Simulation summary

thallium bismuth telluride (TlBiTe2) (R3m, no. 160) was studied in WC, where its computed band gap Eg equals 0.5 eV.
Na2YScS4 (P2/m, no. 10) was studied in HSE06 hybrid DFT, where its bulk modulus K equals 52 GPa.
W2IrCu (I4/mmm, no. 139) was studied in MACE-MPA-0 (machine-learned potential) (remark: without LO-TO splitting), where its highest Γ-point phonon frequency equals 200 1/cm.
Cr2Mn3Al (P4/mmm, no. 123) was studied in r2SCAN meta-GGA, where its lowest Γ-point phonon frequency excluding acoustic modes (imaginary reported as negative) equals 120.7 1/cm.
Within r2SCAN meta-GGA, HgCdS2 (Cm) is found to have a mean distance between the cadmium site and the 4 closest atoms of 2.545 Å.
Within SevenNet-l3i5 (machine-learned potential), CsRb2ScP2O8 (P-3m1) is found to have a formation energy of -2.5 eV atom⁻¹.
Hf2MoAg (P4/mmm, no. 123) was studied in DFT-LDA (remark: without LO-TO splitting), where its highest Γ-point phonon frequency equals 203 1/cm.
tetragonal germanium dioxide (under biaxial strain of -0.75% in the (110) plane) was studied in rigid-ion Morse (force field), where its average volume per atom equals 9 A^3/atom. As measured, unstrained GeO2 (P42/mnm) has a volume of 9.20 Å³/atom (diffraction).
Within r2SCAN-L, Zr4In (I4/m, no. 87) is found to have a computed band gap Eg of 0.0 eV.
Sc2Ni2Te (P-6m2, no. 187) (keeping the Y2Ni2Te lattice) was studied in GGA-PBEsol, where its spin polarization near the Fermi level equals -2.63 % and its largest atomic spin magnetic moment equals 0.051 μ_B.
Within GGA-PBEsol, Ga2Al5P7 (Imm2) is found to have a transverse acoustic velocity vT in polycrystalline form of 4.078 km s⁻¹ and a Debye temperature ΘD from the average sound velocity of 494.6 K.
LaTi2CoPd (I4mm, no. 107) was studied in r2SCAN meta-GGA, where its crystallographic density Dx equals 6.939 g/cm³, its avg. NN distance rNN equals 2.613 Å, its unit cell dimension a equals 4.279 Å, its c-axis lattice parameter equals 10.46 Å and its mean distance between the cobalt site and the 5 closest atoms equals 2.446 Å.
In4AuSb5 (I-4, no. 82) (keeping the In4GaSb5 lattice) was studied in r2SCAN+D3(BJ), where its density of states within about 0.2 eV of the Fermi energy equals 0.458 states/eV per atom.
Within GGA-PBEsol, Ga4Al3As3Sb4 (R3m, no. 160) is found to have a G_VRH of 32.22 GPa, an E_VRH of 81.55 GPa, an elastic modulus C11 of 104.4 GPa, an elastic modulus C12 of 37.54 GPa, an elastic modulus C13 of 30.22 GPa and an elastic modulus C33 of 116.8 GPa.
Within optB88-vdW, Pb4HgS2Se3 (R3m) (remark: doubtful: it includes the strain energy of another functional's geometry) is found to have a formation energy of -0.3 eV atom⁻¹.
Within GGA-PBEsol, ZrV2N (P4/nmm, no. 129) is found to have a formation energy of -0.9 eV atom⁻¹.
Within DFT-LDA, NaCdTeI (R3m) (remark: doubtful) is found to have a hole effective mass mh* harmonically averaged over directions of 0.405 m_e.
Within r2SCAN meta-GGA, BaFe2PAs (I4mm) (+1.5% uniaxial strain along [100], other dimensions held) is found to have an avg. NN distance rNN of 2.449 Å, a shortest bond length from As to its first coordination sphere of 2.302 Å and a distance from arsenic to the furthest atom in its first coordination sphere of 2.314 Å.
Ru4Al3Sn (Pmmm, no. 47) (keeping the Ru4Al3Ge lattice) was studied in GGA-PBEsol, where its density of states within about 0.2 eV of the Fermi energy equals 0.681 states/eV per atom.
zinc blende boron phosphide (-1.2% uniaxial deformation along [001]) was studied in BLYP, where its strain energy equals 1.716 meV per atom and its uniaxial stress (tension positive) equals -3.712 GPa.
TaWMo2S8 (P3m1, no. 156) was studied in rVV10, where its lowest Γ-point phonon frequency excluding acoustic modes (imaginary reported as negative) equals 16.66 1/cm.
MgCd2Zn3Te6 (Cm, no. 8) was studied in r2SCAN meta-GGA, where its average volume per atom equals 32 A^3/atom.
Within HSE06 hybrid DFT, Zr6Al2P (P-62m, no. 189) is found to have an average volume per atom of 20 A^3/atom.
Tl2PdHgI6 (C2/m, no. 12) was studied in r2SCAN meta-GGA (remark: without LO-TO splitting), where its highest Γ-point phonon frequency equals 202 1/cm.